trigonal In4TeSeS2 in P3m1, +3% biaxial strain in the (0001) plane by HSE03 (remark: doubtful: the step to a band edge, which was taken from another method's bands, may not hold here) -> calculated Eg^dir 0.282 eV
rhombohedral Ag2Ge2O3 in R-3m by DFT-PBE -> calculated Eg^dir 0.713 eV
tetragonal CdAlInTe4 (cadmium aluminum indium telluride) in I-4, at 3 GPa by DFT-r2SCAN -> calculated Eg^dir 1.370 eV
rhombohedral KLiBi2O6 (potassium lithium bismuth oxide) in R32 by DFT-PBE -> calculated Eg^dir 0.304 eV
monoclinic InAlP2 (indium aluminum phosphide) in Cm by GW (G0W0 from PBE) -> calculated Eg^dir 2.352 eV [experimental value: Al0.5In0.5P (alloy, F-43m): smallest direct gap = 2.69 eV (film, 5 K)]
monoclinic TiSiC2 in Cm, +1.6% biaxial strain in the (001) plane, other dimensions held by DFT-PBE -> calculated Eg^dir 1.004 eV
trigonal HfSi3C4 in P3m1, on the lattice of TiSi3C4 by DFT-PBE -> calculated Eg^dir 1.192 eV
tetragonal Zn3S2Te in I-4m2, -1.5% biaxial strain in the (001) plane by DFT-r2SCAN -> calculated Eg^dir 1.618 eV